Calculated properties

Within DFT (LDA), Ba2GaO3Br in P4/nmm is found to have an average electron effective mass of 0.33 m_0.
C34H44 in #2 (under an applied pressure of 1 GPa) was studied in HSE06+D3, where its average electron effective mass equals 3.34 m_0.
C9H7P3 in #2 (+2% (001) biaxial strain) was studied in r²SCAN+D3(BJ) (remark: doubtful), where its average electron effective mass equals 2.02 m_0.
Within mBJ, CsIO3 in R3m (-0.8% biaxial strain in the (0001) plane) is found to have an average electron effective mass of 0.63 m_0.
Within HSE12s, Mn2GeSe4 in #121 (-2.4% strain along [001], no Poisson relaxation) is found to have an average electron effective mass of 0.55 m_0.
lithium calcium lead chloride (Li2CaPbCl6) in #146 (-1.5% axial strain in the [0001] direction) was studied in hybrid DFT (HSE06), where its average electron effective mass equals 1.05 m_0.
Within DFT (r2SCAN), lutetium pyrosilicate in #12 (under an applied pressure of 3 GPa) is found to have an average electron effective mass of 0.48 m_0.
H3Se2 in #1 (under an applied pressure of 1 GPa) was studied in TASK, where its average electron effective mass equals 0.52 m_0.
hafnium zirconium titanium oxide (Hf2Zr2TiO10) in #160 was studied in DFT (r2SCAN), where its average electron effective mass equals 3.55 m_0.
bismuthinite (bismuth trisulfide) was studied in rev-vdW-DF2, where its average electron effective mass equals 0.51 m_0. As measured, it has an electron mass of 0.76 m_e (polycrystal, 3.4e+19 carriers per cm³, 295 K).
Within DFT (PBEsol), MgLa2SiSe6 in #148 is found to have an average electron effective mass of 0.63 m_0.
monoclinic tungstic oxide in #14 (+0.5% (010) biaxial strain) was studied in hybrid DFT (HSE06) (remark: doubtful: the result may have an error that comes from the set-up or the analysis), where its average electron effective mass equals 0.41 m_0. Experiment gives unstrained WO3 (P21/c) an electron mass of 0.9 m_e (298 K, approximate value).
C18H4Cl4N4S4 in #2 (under an applied pressure of 2 GPa) was studied in TASK (remark: doubtful), where its average electron effective mass equals 1.36 m_0.
Al7PAs6 in #160 (+1% (0001) biaxial strain) was studied in DFT (r2SCAN), where its average electron effective mass equals 0.33 m_0.
Within TM, magnesium lead zinc selenide (MgPbZnSe3) in #156 (remark: doubtful: the cell isn't fully relaxed) is found to have an average electron effective mass of 0.24 m_0.
cobalt rhodium bismuth sulfide (CoRh3Bi4S4) in #146 was studied in DFT (r2SCAN) (remark: doubtful), where its average electron effective mass equals 0.59 m_0.
wolframite-type magnesium tungsten oxide in #13 (-1.5% strain along [010], no Poisson relaxation) was studied in TM, where its average electron effective mass equals 2.14 m_0.
Within DFT (LDA), C18H8N4O2 in #12 (under an applied pressure of 4 GPa) (remark: doubtful) is found to have an average electron effective mass of 1.03 m_0.
CH3F in #14 was studied in DFT (LDA), where its average electron effective mass equals 1.14 m_0.
Within r²SCAN+rVV10, hafnium titanium molybdenum oxide (HfTiMo2O10) in #2 (+0.8% axial strain in the [001] direction) is found to have an average electron effective mass of 1.20 m_0.
Within DFT (LDA), rubidium palladium oxide (Rb2PdO2) in #71 is found to have an average electron effective mass of 1.85 m_0.
AlGaTe2 in Cm was studied in mBJ (remark: doubtful), where its average electron effective mass equals 0.33 m_0.
Within hybrid DFT (HSE06), intermetallic LiLuNiPb in #216 (+1.5% (001) biaxial strain) (remark: doubtful) is found to have an average electron effective mass of 0.50 m_0.
Within r²SCAN+rVV10, lead oxalate in #15 (remark: doubtful) is found to have an average electron effective mass of 2.68 m_0.
Within DFT (PBEsol), KTlCdSiS4 in #23 (remark: doubtful) is found to have an average electron effective mass of 0.70 m_0.
Within hybrid DFT (HSE06), RaAg2SiS4 in #23 ([010], [001] shear strain component = +2.4%) is found to have an average electron effective mass of 0.25 m_0.
BaAlBO3F2 in #176 was studied in DFT (LDA), where its average electron effective mass equals 0.45 m_0.
Within DFT (PBEsol), B5P3As2 in #5 (remark: doubtful) is found to have an average electron effective mass of 0.30 m_0.
gallium aluminum nitride (GaAl4N5) in #87 (-3% axial strain in the [100] direction) was studied in mBJ, where its average electron effective mass equals 0.42 m_0.
cesium potassium fluoride (Cs3KF4) in #160 was studied in DFT (PBEsol), where its average electron effective mass equals 0.45 m_0.
InSH in #6 (+2% axial strain in the [001] direction) was studied in r²SCAN+D4, where its average electron effective mass equals 0.32 m_0.
Within mBEEF, anatase (titania) is found to have an average electron effective mass of 0.66 m_0. As measured, it has an electron mass of 1 m_e (anatase, approximate).